Computed values

| crystal | space group | functional | remark | calculated band gap [eV] | lab value |
|---|---|---|---|---|---|
| CuGa3Tb3 | C2/m | r2SCAN | 4f levels left out | 0.00 | - |
| HgSSeZn | R3m | G0W0 with spin-orbit coupling | - | 1.23 | - |
| MgS | F-43m | r2SCAN | - | 4.15 | - |
| CuAu-ordered GaAlAs2 | P-4m2 | r²SCAN+rVV10 | - | 1.47 | - |
| O7Rb2Sn3 | Pnma | HSE06 | - | 3.41 | - |
| Ca4Ge4O20Ti3Zr | P-1 | DD-r²SCANH with spin-orbit coupling | - | 5.64 | - |
| tetradymite (Bi2Te2S) | R-3m | HSE06 | - | 0.78 | band gap = 0.22 eV (polycrystal, from the Seebeck coefficient against temperature) |
| Ag3SbO4 | P4122 | HSE06 | - | 1.07 | - |
| AgLa3S7Sn | P63 | HSE06 | - | 2.95 | - |
| ilmenite-type CaO3Sn | - | r²SCANh | - | 4.72 | band gap = 4.4 eV (powder, optical absorption) |
| chalcopyrite AlCuTe2 | - | an optimally tuned hybrid with spin-orbit coupling | - | 2.23 | band gap = 2.06 eV (chalcopyrite, 300 K) |
| CdZn4Se4S | Imm2 | HSE06 | - | 2.24 | - |
| Ba2NiUO6 | Fm-3m | r²SCAN+U | - | 1.92 | - |
| GeSiSn2 | I-42d | HSE06 | - | 0.59 | - |
| Ba2CuMg2P3 | P63/mmc | an optimally tuned hybrid with spin-orbit coupling | - | 1.11 | - |
| CaFe2O4-type Al2MgO4 | - | HSE06 | - | 7.18 | - |
| LaTe3Y | Cmcm | r²SCAN+rVV10 | - | 0.31 | - |
| Al2SbAs | I-42d | HSE06+D3 | - | 1.77 | - |
| half-Heusler CoSbTi | - | HSE06 | - | 1.40 | - |
| AlGeSe3 | P-31m | HSE06 | - | 2.08 | - |
| ILi | P63/mmc | DD-r²SCANH with spin-orbit coupling | - | 6.22 | ILi (NaCl structure, Fm-3m): band gap = 6.1 eV |
| In4S8Sb | Cm | PBEsol | - | 0.00 | - |
| Cd5STe4 | R3m | r²SCAN+rVV10 | - | 0.69 | - |
| chalcopyrite As2BeGe | - | HSEsol | - | 1.22 | - |